formula  space group  functional  calculated band gap [eV]  experiment
LaGeSi  Imma  r2SCAN  0.00  -
O26 Si4 Sr3 Ta6  P6̄2m  HSE06  4.70  -
Ag₂S (silver sulfide)  Cmcm  HSE06  2.09  Ag2S (low-temperature monoclinic, P21/c): band gap = 1.0 eV (298 K)
SrAgBi  P63/mmc  r2SCAN  0.00  -
K2 O9 Si4  P1̄  r2SCAN  5.20  -
YAlN₂ (yttrium aluminum nitride)  Pmc2₁  HSE06  2.69  -
Ir2SnSb  P-6m2  r2SCAN+rVV10  0.00  -
Ba2 O6 Sb1 Sc1  Fm3̄m  G0W0 with spin-orbit coupling  6.07  band gap = 4.2 eV (powder, diffuse reflectance)
Sc2TiN3  I4/mmm  r2SCAN  0.00  -
hexagonal diamond Si  P63/mmc  HSE06  0.96  band gap = 1.2 eV (4-layer polytype, optical transmission)
KLiCdTe₂ (potassium lithium cadmium telluride)  I4̄m2  DD-r2SCANH with spin-orbit coupling  2.62  -
Li8TaNb7O24  R3  G0W0 with spin-orbit coupling  5.48  -
CuMg₂AlSe₄ (copper magnesium aluminum selenide)  I4̄2m  DD-r2SCANH with spin-orbit coupling  3.26  -
rhombohedral PbNb₂O₆  R3m  HSE06  4.13  -
InSnS₃ (indium tin sulfide)  R3̄  HSE06  1.10  -
CaPbTi₂O₆ (calcium lead titanium oxide)  Amm2  HSE06  3.86  -